Computed values

When the tin zinc oxide SnZn3O4 (space group P3m1, #156) is calculated with MACE-MPA-0 (machine-learned potential) (remark: doubtful: the cell is unstable against strain in DFT), the elastic stiffness coefficient c11 is 139.1 GPa, the elastic stiffness coefficient c12 is 74.84 GPa, the elastic stiffness coefficient c13 is 50.03 GPa, the elastic stiffness coefficient c33 is 152.3 GPa and the elastic stiffness coefficient c44 is -27.10 GPa.
We ran MACE-MPA-0 (machine-learned potential) on FePtPd2 intermetallic (space group Fm-3m, #225) and found that its elastic stiffness coefficient c11 is 142.8 GPa, its elastic stiffness coefficient c12 is 207.4 GPa and its elastic stiffness coefficient c44 is 93.89 GPa.
We ran MACE-MPA-0 (machine-learned potential) on Li3Cl2Br (space group P-6m2, #187) (remark: doubtful: the cell is unstable against strain in DFT) and found that its elastic stiffness coefficient c11 is 59.48 GPa, its elastic stiffness coefficient c12 is 29.89 GPa, its elastic stiffness coefficient c13 is 9.05 GPa, its elastic stiffness coefficient c33 is 82.42 GPa and its elastic stiffness coefficient c44 is -272.9 GPa.
We ran SCAN on face-centered cubic elemental tantalum (remark: doubtful: the cell is unstable against strain in DFT) and found that its elastic stiffness coefficient c11 is 82.12 GPa, its elastic stiffness coefficient c12 is 260.0 GPa and its elastic stiffness coefficient c44 is 30.01 GPa.
We ran MACE-MPA-0 (machine-learned potential) on the lanthanum scandium oxide LaSc3O6 (space group P3m1, #156) and found that its elastic stiffness coefficient c11 is 202.9 GPa, its elastic stiffness coefficient c12 is 141.4 GPa, its elastic stiffness coefficient c13 is 94.64 GPa, its elastic stiffness coefficient c33 is 167.9 GPa and its elastic stiffness coefficient c44 is 79.20 GPa.
We ran PBE on delta-hafnium(III) nitride and found that its elastic stiffness coefficient c11 is 469.6 GPa, its elastic stiffness coefficient c12 is 234.6 GPa, its elastic stiffness coefficient c13 is 111.3 GPa, its elastic stiffness coefficient c33 is 599.8 GPa and its elastic stiffness coefficient c44 is 108.9 GPa. Measurements on HfN (Fm-3m) find a C11 of 679 GPa (rock salt), a C12 of 119 GPa (295 K, neutron scattering) and a C44 of 150 GPa (rock salt).
We ran PBEsol on manganese aluminum (space group Pm-3m, #221) (remark: doubtful: the cell is unstable against strain in DFT) and found that its elastic stiffness coefficient c11 is 151.1 GPa, its elastic stiffness coefficient c12 is 174.7 GPa and its elastic stiffness coefficient c44 is 109.7 GPa.
When Fe3Co3Ga2 intermetallic (space group R-3m, #166) is calculated with SevenNet-l3i5 (machine-learned potential) (remark: not the ground state), the elastic stiffness coefficient c11 is 257.4 GPa, the elastic stiffness coefficient c12 is 133.6 GPa, the elastic stiffness coefficient c13 is 101.4 GPa, the elastic stiffness coefficient c33 is 308.1 GPa and the elastic stiffness coefficient c44 is 30.75 GPa.
When the zinc tin oxide ZnSnO2 (space group P4mm, #99) is calculated with MACE-MPA-0+D3(BJ) (machine-learned potential) (remark: doubtful: the cell is unstable against strain in DFT), the elastic stiffness coefficient c11 is 101.2 GPa, the elastic stiffness coefficient c12 is 63.91 GPa, the elastic stiffness coefficient c13 is 6.48 GPa, the elastic stiffness coefficient c33 is 17.65 GPa and the elastic stiffness coefficient c44 is -1.98 GPa.
We ran MACE-MPA-0 (machine-learned potential) on the cobalt platinum vanadium germanide Co2Pt2VGe (space group P-6m2, #187) and found that its elastic stiffness coefficient c11 is 233.8 GPa, its elastic stiffness coefficient c12 is 255.1 GPa, its elastic stiffness coefficient c13 is 106.3 GPa, its elastic stiffness coefficient c33 is 299.1 GPa and its elastic stiffness coefficient c44 is 27.70 GPa.
We ran PBE on zirconium(IV) silicate (space group P-421m, #113) and found that its elastic stiffness coefficient c11 is 278.1 GPa, its elastic stiffness coefficient c12 is 145.3 GPa, its elastic stiffness coefficient c13 is 143.6 GPa and its elastic stiffness coefficient c33 is 522.1 GPa.
We ran MACE-MPA-0 (machine-learned potential) on CuAl intermetallic (space group Pm-3m, #221) (remark: doubtful: the cell is unstable against strain in DFT) and found that its elastic stiffness coefficient c11 is 105.9 GPa, its elastic stiffness coefficient c12 is 118.8 GPa and its elastic stiffness coefficient c44 is 59.89 GPa.
When the lead mercury selenide Pb2HgSe3 (space group P-3m1, #164) is calculated with r2SCAN (remark: doubtful: the cell is unstable against strain in DFT), the elastic stiffness coefficient c11 is 62.56 GPa, the elastic stiffness coefficient c12 is 65.35 GPa, the elastic stiffness coefficient c13 is 44.81 GPa, the elastic stiffness coefficient c33 is 77.50 GPa and the elastic stiffness coefficient c44 is -12.39 GPa.
When CdRuPAs (space group R3m) is calculated with PET-OMAD-S (machine-learned potential), the elastic stiffness coefficient c11 is 112.6 GPa, the elastic stiffness coefficient c12 is 128.2 GPa, the elastic stiffness coefficient c13 is 58.51 GPa, the elastic stiffness coefficient c33 is 90.76 GPa and the elastic stiffness coefficient c44 is -31.06 GPa.
We ran SevenNet-0 (machine-learned potential) on Y3AgS3TeSe (space group P-6, #174) and found that its elastic stiffness coefficient c11 is 42.84 GPa, its elastic stiffness coefficient c12 is 45.59 GPa, its elastic stiffness coefficient c13 is 20.72 GPa, its elastic stiffness coefficient c33 is 48.21 GPa and its elastic stiffness coefficient c44 is 2.78 GPa.
We ran SevenNet-0 (machine-learned potential) on Co4GeAs (space group P-6m2, #187) and found that its elastic stiffness coefficient c11 is 135.1 GPa, its elastic stiffness coefficient c12 is 344.5 GPa, its elastic stiffness coefficient c13 is 130.2 GPa, its elastic stiffness coefficient c33 is 272.7 GPa and its elastic stiffness coefficient c44 is 9.54 GPa.
When HfSi4C5 (space group R3m, #160) is calculated with PET-OMat-S (machine-learned potential), the elastic stiffness coefficient c11 is 377.2 GPa, the elastic stiffness coefficient c12 is 101.2 GPa, the elastic stiffness coefficient c13 is 63.94 GPa, the elastic stiffness coefficient c33 is 454.3 GPa and the elastic stiffness coefficient c44 is -81.35 GPa.
When AuSbO2 (space group P3m1, #156) is calculated with MACE-MPA-0 (machine-learned potential), the elastic stiffness coefficient c11 is 96.89 GPa, the elastic stiffness coefficient c12 is 84.95 GPa, the elastic stiffness coefficient c13 is 63.03 GPa, the elastic stiffness coefficient c33 is -15.09 GPa and the elastic stiffness coefficient c44 is -42.93 GPa.
We ran MACE-MPA-0 (machine-learned potential) on Ba2PdWO6 (space group Fm-3m) (on the lattice of Ba2NiWO6) and found that its elastic stiffness coefficient c11 is 76.67 GPa, its elastic stiffness coefficient c12 is 179.6 GPa and its elastic stiffness coefficient c44 is 47.31 GPa.
When Ti2TaRu3 (space group P4/mmm) is calculated with SevenNet-l3i5 (machine-learned potential), the elastic stiffness coefficient c11 is 300.8 GPa, the elastic stiffness coefficient c12 is 198.9 GPa, the elastic stiffness coefficient c13 is 213.0 GPa, the elastic stiffness coefficient c33 is 298.9 GPa and the elastic stiffness coefficient c44 is -27.19 GPa.
When the barium tin lead oxide Ba2SnPbO6 (space group I4/m, #87) is calculated with SevenNet-l3i5 (machine-learned potential), the elastic stiffness coefficient c11 is 204.8 GPa, the elastic stiffness coefficient c12 is 75.60 GPa, the elastic stiffness coefficient c13 is 80.95 GPa, the elastic stiffness coefficient c33 is 218.1 GPa and the elastic stiffness coefficient c44 is -135.0 GPa.
When Fe2CoPd intermetallic (space group R3m, #160) is calculated with PET-OMat-S (machine-learned potential), the elastic stiffness coefficient c11 is 221.9 GPa, the elastic stiffness coefficient c12 is 132.8 GPa, the elastic stiffness coefficient c13 is 129.3 GPa, the elastic stiffness coefficient c33 is 267.1 GPa and the elastic stiffness coefficient c44 is -82.99 GPa.
We ran EAM (force field) on Co3Pb2 intermetallic (space group R-3m, #166) (remark: doubtful: it relaxed to a cell whose proportions differ from the given one's by over 8%) and found that its elastic stiffness coefficient c11 is 104.9 GPa, its elastic stiffness coefficient c12 is 96.79 GPa, its elastic stiffness coefficient c13 is 69.67 GPa, its elastic stiffness coefficient c33 is 108.3 GPa and its elastic stiffness coefficient c44 is 16.71 GPa.
When AuAg2Sn intermetallic (space group P-6m2, #187) is calculated with SevenNet-l3i5 (machine-learned potential), the elastic stiffness coefficient c11 is 51.26 GPa, the elastic stiffness coefficient c12 is 84.79 GPa, the elastic stiffness coefficient c13 is 46.69 GPa, the elastic stiffness coefficient c33 is 89.32 GPa and the elastic stiffness coefficient c44 is 16.11 GPa.
When LaScNb2O8 (space group I-4) is calculated with MACE-MPA-0 (machine-learned potential), the elastic stiffness coefficient c11 is 206.6 GPa, the elastic stiffness coefficient c12 is 126.4 GPa, the elastic stiffness coefficient c13 is 79.89 GPa, the elastic stiffness coefficient c33 is 151.9 GPa and the elastic stiffness coefficient c44 is 19.63 GPa.
We ran PET-OMat-S (machine-learned potential) on Ni4AgPdSn2 intermetallic (space group R3m, #160) and found that its elastic stiffness coefficient c11 is 199.2 GPa, its elastic stiffness coefficient c12 is 129.5 GPa, its elastic stiffness coefficient c13 is 102.3 GPa, its elastic stiffness coefficient c33 is 220.2 GPa and its elastic stiffness coefficient c44 is 10.66 GPa.
We ran PET-OMat-S (machine-learned potential) on Sc2MnSiN4 (space group P-6m2) and found that its elastic stiffness coefficient c11 is 103.1 GPa, its elastic stiffness coefficient c12 is 216.8 GPa, its elastic stiffness coefficient c13 is 93.92 GPa, its elastic stiffness coefficient c33 is 108.7 GPa and its elastic stiffness coefficient c44 is 102.9 GPa.
We ran LDA on zinc silicon nitride (space group P-6m2, #187) (remark: doubtful: the cell is unstable against strain in DFT) and found that its elastic stiffness coefficient c11 is 347.1 GPa, its elastic stiffness coefficient c12 is 373.5 GPa, its elastic stiffness coefficient c13 is 3.69 GPa, its elastic stiffness coefficient c33 is 157.9 GPa and its elastic stiffness coefficient c44 is 9.57 GPa.
We ran MACE-MPA-0 (machine-learned potential) on the barium titanium oxide BaTi3O6 (space group P4/mmm, #123) and found that its elastic stiffness coefficient c11 is 257.5 GPa, its elastic stiffness coefficient c12 is 167.2 GPa, its elastic stiffness coefficient c13 is 103.6 GPa, its elastic stiffness coefficient c33 is 283.2 GPa and its elastic stiffness coefficient c44 is -10.42 GPa.
We ran PET-MAD-S 1.6 (machine-learned potential) on ZnAg2Sn (space group Fm-3m) (remark: doubtful: the cell is unstable against strain in DFT) and found that its elastic stiffness coefficient c11 is 54.97 GPa, its elastic stiffness coefficient c12 is 75.99 GPa and its elastic stiffness coefficient c44 is -0.78 GPa.
We ran PET-MAD-S 1.6 (machine-learned potential) on the copper zirconium hydride CuZrH6 (space group R-3m, #166) and found that its elastic stiffness coefficient c11 is 202.7 GPa, its elastic stiffness coefficient c12 is 82.55 GPa, its elastic stiffness coefficient c13 is 49.75 GPa, its elastic stiffness coefficient c33 is 128.0 GPa and its elastic stiffness coefficient c44 is -0.77 GPa.
When Ti2AlAs3 (space group P-6m2) is calculated with PET-OMat-S (machine-learned potential), the elastic stiffness coefficient c11 is 142.5 GPa, the elastic stiffness coefficient c12 is 52.77 GPa, the elastic stiffness coefficient c13 is 82.16 GPa, the elastic stiffness coefficient c33 is 156.8 GPa and the elastic stiffness coefficient c44 is -47.02 GPa.